{"formula": "Sn6Rh4Mn", "sg": "I-42m", "xc": "r2SCAN", "volume per atom [Å³ per atom]": 20.6}
{"formula": "PdRhP", "sg": "P4/nmm", "xc": "the RPA on a second structure type (on r2SCAN's orbitals)", "ΔE_RPA (half-Heusler) [meV/atom]": 86}
{"formula": "Al6AuSr", "sg": "P4/mmm", "xc": "r2SCAN", "shear modulus μ [GPa]": 44, "elastic modulus [GPa]": 111}
{"formula": "Bi2Sr2S5", "sg": "Pnma", "xc": "rev-vdW-DF2", "volume per atom [Å³ per atom]": 26.1}
{"formula": "PdAs2F12", "sg": "P-1", "xc": "r2SCAN+rVV10", "heat of formation [eV per atom]": -2.14}
{"formula": "β-GaAgO2", "xc": "r2SCAN", "heat of formation [eV per atom]": -1.33}
{"formula": "ThSe", "sg": "Fm-3m", "xc": "PBEsol", "heat of formation [eV per atom]": -1.60}
{"formula": "BaCdPF", "sg": "P4/nmm", "xc": "HSE06", "heat of formation [eV per atom]": -1.95}
{"formula": "Al2AsP", "sg": "I-42d", "case": "(102) facet", "xc": "r2SCAN+rVV10", "E_surf [J/m²]": 1.07}
{"formula": "GaMg2CuS4", "sg": "I-42m", "xc": "r2SCAN", "heat of formation [eV per atom]": -1.16}
{"formula": "half-Heusler PtMgSb", "sg": "F-43m", "case": "(100) facet", "xc": "r2SCAN", "E_surf [J/m²]": 1.13}
{"formula": "CuDy2Ge4O12", "sg": "P-1", "xc": "r2SCAN+rVV10", "bulk modulus [GPa]": 97}
{"formula": "scheelite-type MoCaO4", "sg": "I41/a", "xc": "r2SCAN+U", "heat of formation [eV per atom]": -2.66, "measured": "formation enthalpy -1541.4 kJ/mol (single crystal, 298 K)"}
{"formula": "Au3K2RbP2", "sg": "R-3m", "xc": "r2SCAN+rVV10", "mass density [g/cm3]": 6.42, "energy above the convex hull of competing phases [meV/atom]": -13, "cohesive energy of the solid [eV per atom]": 3.21}
{"formula": "C6H3O4N2Cl", "sg": "P21/c", "xc": "HSE06", "calculated direct band gap [eV]": 3.50}
{"formula": "PdLi2P2O7", "sg": "Imma", "xc": "HSE06", "total magnetic moment per atom [μ_B/atom]": 0.00}
{"formula": "CuIn3Sb2Te2", "sg": "P-4m2", "xc": "r2SCAN+rVV10", "bulk modulus [GPa]": 49}
{"formula": "TmMn6Sn6", "sg": "P6/mmm", "xc": "r2SCAN", "bulk modulus [GPa]": 65}
{"formula": "Mn2La2O3S2", "sg": "I4/mmm", "xc": "r2SCAN", "total magnetic moment per atom [μ_B/atom]": 0.00}
{"formula": "MgFeO4B", "sg": "Pnma", "xc": "r2SCAN+U", "total magnetic moment per atom [μ_B/atom]": 0.00}
{"formula": "LaFe3(BO3)4", "sg": "R32", "xc": "r2SCAN+U", "heat of formation [eV per atom]": -2.50}
{"formula": "PbP2S6", "sg": "R3", "case": "light: sun, lifetime: 1, gap: G0W0, bands: semilocal", "xc": "AMSET (on r2SCAN's bands)", "μe in the photovoltaic cell [cm2/V·s]": 18.4, "μp in the cell [cm2/V·s]": 15.9}
{"formula": "SmTiGe", "sg": "I4/mmm", "xc": "r2SCAN", "volume per atom [Å³ per atom]": 22.1, "measured": "volume 21.49 Å³/atom (diffraction)"}
{"formula": "FeSc3Ge3", "sg": "C2/m", "xc": "r2SCAN", "calculated bandgap energy [eV]": 0.00}